Computed values

optB88-vdW predicts that yttrium copper phosphide (YCuP) (space group P6̄2m) has a density of states within about 0.2 eV of the Fermi energy of 0.852 states/eV per atom. GGA-PBEsol predicts that barium iridium palladium oxide (BaIrPdO₆) (space group P312) ((0001) biaxial strain, ε = -1.6%) (remark: doubtful: two programs disagree under PBEsol) has a density of states within about 0.2 eV of the Fermi energy of 0.407 states/eV per atom. GGA-PBEsol gives In₄PAsSb₂ (space group P4̄2m) a Voigt–Reuss–Hill shear modulus of 23.66 GPa, a polycrystalline Young's modulus (Hill) of 61.36 GPa, a C11 of 71.51 GPa, a C12 of 39.77 GPa, a C13 of 39.63 GPa and a C33 of 71.58 GPa. DFT-LDA predicts that RbAlF4 (space group P4/mmm) has a computed Eg of 7.09 eV. r²SCAN predicts that magnesium cadmium zinc selenide (MgCdZnSe₃) (space group Imm2) has a volume per atom of 25.9 A^3/atom. r²SCAN predicts that MgBeSn₂P₂As₂ (space group P1) ((001) biaxial strain, ε = +1%) has a softest optical mode frequency at q = 0 (negative if unstable) of 83.71 cm⁻¹. GGA-PBEsol gives calcium vanadium zinc fluoride (CaVZnF₆) (space group P312) ((0001) biaxial strain, ε = +2.4%) (remark: without LO-TO splitting) a highest-frequency Γ mode without LO–TO splitting of 432 cm⁻¹. r²SCAN predicts that LiNbO3-type ZnTiO₃ (space group R3c) ((0001) biaxial strain, ε = -3%) has an εs of 27.5. When unstrained ZnTiO3 (R-3) is measured, the static permittivity is 21 (ceramic, at microwave frequency). mTASK predicts that PVO₄ (space group I4₁/amd) has a density of states within about 0.4 eV of the Fermi energy of 0.210 states/eV per atom, a spin polarization near the Fermi level of 100 % and a max. atomic spin moment ms of 2.130 μB. As measured, PVO4 (Cmcm) has an ordered moment of 0.8 μB (for V, at 2 K, by neutron diffraction, on a powder). TPSSh predicts that aluminum selenide (AlSe) (space group R3m) has a computed minimum vertical band gap of 3.031 eV. MACE-MPA-0 (machine-learned potential) predicts that Zr₃Mn₃Co₃SiGe₂ (space group Imm2) has an isotropic aggregate VS of 2.829 km/s and a Debye temperature ΘD from the average sound velocity of 390.7 K. r²SCAN+D3(BJ) gives SeOF2 (space group P21/m) (at 3 GPa) a volume per atom of 13.6 A^3/atom. In experiments on SeOF2 (Pca21) at ambient pressure, the volume is 16.44 Å³/atom (diffraction). PET-OMat-S+D3(BJ) (machine-learned potential) predicts that LiSbTe2 (space group P4mm) has a volume per atom of 27.6 A^3/atom. AM05 predicts that chalcopyrite CuInS2 (space group I-42d) (remark: without LO-TO splitting) has a highest-frequency Γ mode without LO–TO splitting of 320 cm⁻¹. When CuInS2 (I-42d) is measured, the highest zone-centre phonon is 328 cm⁻¹ (infrared spectroscopy). HSE predicts that Mg₂ZnCdHf₂O₈ (space group Imm2) (in the Mg₂ZnCdPt₂O₈ lattice) has a mean nearest-neighbour (NN) spacing of 2.021 Å and a mean distance d_avg of the 6 nearest atoms from the Hf site of 2.062 Å. MACE-MPA-0 (machine-learned potential) gives Ga3AlSbAs3 (space group Pm) a formation energy of -0.32 eV/atom. HSE gives CaLa2PtN (space group P4/mmm) a density of states within about 0.2 eV of the Fermi energy of 0.711 states/eV per atom. SOGGA11 gives strontium ruthenium oxide (SrRu₂O₆) (space group P3̄1m) a volume per atom of 14.6 A^3/atom. r²SCAN predicts that Ta₂NbSiC₄ (space group P3m1) has a softest optical mode frequency at q = 0 (negative if unstable) of 75.07 cm⁻¹. optB88-vdW gives cesium chloride (CsCl₂) (space group I4/mmm) ([100] axis strained uniaxially by -0.5%) a strain-induced change in total energy of 0.041 meV atom⁻¹ and a uniaxial tensile stress (negative in compression) of -0.068 GPa. r²SCAN+D3(BJ) gives vanadium zirconium selenide (VZr₂Se₆) (space group P3̄1m) a density of states within about 0.4 eV of the Fermi energy of 0.386 states/eV per atom, a spin polarization near the Fermi level of 69.72 %, a highest zone-center phonon frequency of the computed cell of 258.3 cm⁻¹ and a max. atomic spin moment ms of 1.480 μB. r²SCAN predicts that calcium magnesium nitride (CaMg₂N₂) (space group P3̄m1) ([0001] axis strained uniaxially by -1.5%) has a strain-induced change in total energy of 1.684 meV atom⁻¹ and a uniaxial tensile stress (negative in compression) of -2.617 GPa. SOGGA11 predicts that Ba2SrRuO6 (space group I4/m) (-1.5% biaxial strain in the (001) plane) (remark: not the ground state) has a computed Eg of 0.00 eV. PET-OMAD-S (machine-learned potential) gives scandium niobium vanadium phosphide (ScNbV₂P₂) (space group I4mm) (remark: without LO-TO splitting) a highest-frequency Γ mode without LO–TO splitting of 387 cm⁻¹. WC gives AgGa2Ge (space group P4/mmm) a softest optical mode frequency at q = 0 (negative if unstable) of -41.22 cm⁻¹. r²SCAN predicts that silver silicide (Ag₃Si) (space group C2/m) has a formation energy of 0.23 eV/atom. r²SCAN predicts that alpha-ZnP₂ (space group P4₃2₁2) ((001) biaxial strain, ε = +3%) has a strain-induced change in total energy of 15.48 meV atom⁻¹ and an average in-plane stress (σxx + σyy)/2 (tensile > 0) of 4.059 GPa. r²SCAN gives HgZn₃S₂Se₂ (space group Amm2) (remark: without LO-TO splitting) a highest-frequency Γ mode without LO–TO splitting of 297 cm⁻¹. DD-RSH-CAM predicts that magnesium aluminum oxide (MgAl₂O₄) (space group R3m) has a computed Eg of 8.74 eV. DFT-LDA predicts that calcium tin lead telluride (Ca₃Sn₂PbTe₆) (space group C2/m) has an average electron effective mass of 0.09 m0. r²SCAN50+SOC gives Cd3Hg2STe4 (space group R3m) a computed minimum vertical band gap of 2.373 eV. PET-OMat-S (machine-learned potential) gives CoPt (space group Pmma) (remark: not the ground state) a K0 of 174 GPa.